Calculations on BaLaMnNbO6 (space group P1) with v2-sregTM (remark: not the ground state) yield a highest spin magnetic moment among all atomic sites of 4.398 μB.

Measurements on CaFe4Al8 (I4/mmm) find an ordered moment of 0.714 μB (for Fe, 4 K, neutron powder diffraction). Calculations on CaFe4Al8 (space group I4/mmm) with r²SCAN+rVV10 yield a near-Fermi-level density of states (DOS, window half-width ≈ 0.4 eV) of 0.450 states/eV per atom, a spin polarization P close to the Fermi level of -37.11 % and a highest spin magnetic moment among all atomic sites of 2.139 μB.

Calculations on the (001) face of Ca4IrCu (space group C2/c) (t_film = 8.0 Å) with PET-OMAD-S (machine-learned potential) yield a surface energy γ of 0.60 J/m^2.

Calculations on Be2Re (space group P63/mmc) with DFT (r2SCAN) yield a volume per atom of 9.7 Å^3/atom.

Calculations on CsLiSeO4 (space group F-43m) with MACE-MPA-0 (machine-learned potential) yield a polycrystalline longitudinal elastic wave velocity vl of 3.654 km/s, a speed of sound (shear waves, polycrystal) of 1.955 km/s and a Debye temperature from elastic wave velocities of 238.5 K.

With HISS, we obtain for the (110) face of NbIr8 (space group I4/mmm) (t_film = 11.6 Å) a work function of 5.26 eV.

With hybrid DFT (HSE06), we obtain for Cd2SSe (space group I212121) a calculated widest band gap in the vicinity of the Fermi level of 1.731 eV and a calculated highest occupied to lowest unoccupied eigenvalue gap of 1.731 eV.

With hybrid DFT (HSE06), we obtain for Sr_i^{0} in Sr3Pd4Sb4 (space group Immm) (33-atom supercell, elemental reference states) (remark: doubtful: it includes the strain energy of another functional's geometry) an E_form of 1.12 eV.

Calculations on the (100) face of MnNi2Zn (space group I4/mmm) (t_film = 7.5 Å) with DFT-PBEsol yield an average nearest-neighbor distance of 2.433 angstrom, a z_max − z_min of the slab's atomic positions of 5.805 angstrom and a minimum atomic pair distance r_min of 2.368 angstrom.

Calculations on Sc6Au5Ga (space group Cmmm) with DFT (r2SCAN) yield an a-axis length of 4.740 angstrom, a b of 14.35 angstrom, a unit-cell parameter c of 6.818 angstrom, a volumetric mass density of 9.485 g/cm3, an average nearest-neighbor distance of 2.857 angstrom and a minimum atomic pair distance r_min of 2.804 angstrom.

Calculations on Ti_Nb^{0} in TiNbZn4 (space group F-43m) (24-atom supercell, elemental reference states) with hybrid DFT (HSE06) (remark: doubtful: it includes the strain energy of another functional's geometry) yield an E_form of -0.10 eV.

Calculations on N_S (site 4 of 5) in Sn3PtS7Se (space group Cm) (1 out of 14) with DFT (r2SCAN) yield a total spin moment per cell of 1 μB and a highest spin magnetic moment among all atomic sites of 0.706 μB.